SrMnGe (P4/nmm), +2% uniaxial strain along [001]
functional: DFT-PBEsol
DOS within ~0.2 eV of EF: 0.670 states/eV per atom
spin polarization near the Fermi level: -32.15 %
maximum local spin moment: 2.299 μB
E(ε) − E(0): 0.903 meV/atom
uniaxial stress (tension positive): 0.560 GPa
lab value: unstrained SrMnGe (P4/nmm): ordered moment = 3.29 μB (for Mn, at a low temperature, by neutron diffraction)

tetragonal NiAlP (I4/mmm)
functional: r2SCAN+rVV10
DOS within ~0.2 eV of EF: 0.385 states/eV per atom

tetragonal In5PdSc (P4/mmm)
functional: optB88-vdW
DOS within ~0.2 eV of EF: 0.416 states/eV per atom

rhombohedral SbAlPAs (R3m)
functional: DFT-PBEsol
DOS within ~0.2 eV of EF: 0.326 states/eV per atom

monoclinic WYMgCaO6 (Cm)
functional: DFT-PBEsol
DOS within ~0.2 eV of EF: 0.485 states/eV per atom
VRH shear modulus G: 66.24 GPa
polycrystalline Young's modulus (Hill): 174.5 GPa
isotropic Poisson ratio (VRH): 0.317
longitudinal acoustic velocity (polycrystalline average): 6.523 km s⁻¹
S-wave velocity of the polycrystalline material: 3.374 km s⁻¹

L12 Fe3Ge, uniaxial strain ∥ [111]: -1%
functional: DFT-PBEsol
DOS within ~0.2 eV of EF: 0.771 states/eV per atom
mean magnitude of the group velocity on the Fermi surface: 2.369 10⁵ m/s
spin polarization near the Fermi level: -63.55 %
maximum local spin moment: 2.134 μB
E(ε) − E(0): 1.083 meV/atom
uniaxial stress (tension positive): -3.014 GPa
lab value: unstrained Fe3Ge (Pm-3m): ordered moment = 2.2 μB (for Fe, by magnetisation measurements)

hexagonal ScTe (P63/mmc), at 3 GPa
functional: hybrid DFT (HSE06)
DOS within ~0.2 eV of EF: 0.405 states/eV per atom

ZrTiN2 (R-3m)
functional: DFT (r2SCAN)
DOS within ~0.2 eV of EF: 0.392 states/eV per atom
mean magnitude of the group velocity on the Fermi surface: 6.817 10⁵ m/s
Drude ħω_p (rms average over x, y and z): 7.422 eV
intraband plasma energy for polarisation parallel to the basal plane: 7.365 eV
Drude plasma frequency for light polarized along c: 7.535 eV
directionally averaged resistivity–mean free path product: 7.026 10⁻¹⁶ Ω m²

Ba2TaSnO6 (P4/mmm), -0.75% uniaxial strain along [110]
functional: TM
DOS within ~0.2 eV of EF: 0.119 states/eV per atom
E(ε) − E(0): 0.616 meV/atom
uniaxial stress (tension positive): -1.585 GPa

tetragonal Cu2CaSi2N (I4/mmm)
functional: DFT (LDA)
DOS within ~0.2 eV of EF: 0.271 states/eV per atom

tetragonal Pd2SrAs2 (I4/mmm), same cell size and shape as SrCo2As2
functional: PBEsol+SOC
DOS within ~0.2 eV of EF: 0.779 states/eV per atom

CaPtAl (P4/nmm)
functional: OFR2
DOS within ~0.2 eV of EF: 0.511 states/eV per atom

monoclinic Al5Ag2 (C2/m)
functional: rVV10
DOS within ~0.2 eV of EF: 0.332 states/eV per atom

tetragonal Al5Ru (P4/mmm)
functional: r2SCAN+rVV10
DOS within ~0.2 eV of EF: 0.274 states/eV per atom
Drude ħω_p (rms average over x, y and z): 6.379 eV
intraband plasma energy for polarisation parallel to the basal plane: 6.887 eV
Drude plasma frequency for light polarized along c: 5.215 eV
directionally averaged resistivity–mean free path product: 12.39 10⁻¹⁶ Ω m²
resistivity–mean free path product in the basal plane: 11.07 10⁻¹⁶ Ω m²

hexagonal YMg2 (P6/mmm)
functional: OFR2
DOS within ~0.2 eV of EF: 0.850 states/eV per atom
mean magnitude of the group velocity on the Fermi surface: 4.132 10⁵ m/s

orthorhombic PdTi martensite
functional: optB88-vdW
DOS within ~0.2 eV of EF: 1.246 states/eV per atom
mean magnitude of the group velocity on the Fermi surface: 2.863 10⁵ m/s